DFT results

Within r²SCAN, the (100) surface of GeSiC (I-4m2) (5.0 Å film) is found to have a surface energy per unit area of 1.62 J/m2.
Within r2SCAN+rVV10, Co substituting for Ru in Ca2RuNiGe2 (P-4m2) (1 in 4) (remark: doubtful: it includes the strain energy of another functional's geometry) is found to have a substitution energy E_sub of 0.27 eV.
Within HSE, Bi_Ge in a sheet of Ge₂PtSe₂Te₂ (site fraction 1/10) is found to have a computed largest spacing between adjacent energy levels near the Fermi level of 0.683 eV and a computed gap between the highest occupied and lowest unoccupied levels of 0.000 eV.
Within r²SCAN, N substituting for O (next to 2 W) in IrWO5 (Amm2) (10% N) is found to have a unit-cell parameter a of 3.725 angstrom, a b-axis length of 3.924 angstrom, a lattice parameter c of 12.45 angstrom, an avg. dopant–NN distance (2 neighbors) of 1.848 angstrom and a per-atom volume change ΔV/V_0 of -0.016 %.
Cl_N in 2H-aluminum nitride (site fraction 1/36) was studied in rev-vdW-DF2 (remark: doubtful: it includes the strain energy of another functional's geometry), where its substitution energy E_sub equals 7.81 eV.
TiMnIrGe (F-43m) was studied in PET-OMat-S (machine-learned potential), where its polycrystalline longitudinal sound velocity equals 5.566 km s⁻¹, its polycrystalline transverse sound velocity equals 3.048 km s⁻¹ and its θ_D from elastic constants equals 424.4 K.
Within EAM (force field), AlPd₆Ti₅ (Immm) (remark: doubtful: it relaxed to a cell whose proportions differ from the given one's by over 8%) is found to have a cell volume per atom of 16.5 Å3/atom.
Within HSE, PdAu2Ag5 (Pbam) is found to have a B_0 of 109 GPa.
A neutral Bi-on-Sc antisite (site 3 of 3) in Sc4BiSe3 (Pmmm) (32-atom cell) was studied in r²SCAN, where its DOS near E_F (about ±0.4 eV) equals 0.563 states/eV per atom.
the (101̄0) Bi₂NiAu surface (P3̄m1) (11.3 Å thick film) was studied in HSE, where its WF equals 4.19 eV.
A (110) film of Ru2AuAl3 (about 11 Å thick (on the ordered crystal's own axes), with Ga for the outermost Al) was studied in GGA-PBEsol, where its WF equals 4.78 eV.
In experiments on bulk BaCrO4 (Pnma), the band gap is 2.63 eV (powder, UV-visible diffuse reflectance). Within HSE, the (001) face of BaCrO₄ (barium chromate) (Cmcm) (7.9 Å thick film) is found to have a computed VBM–CBM gap of 4.28 eV.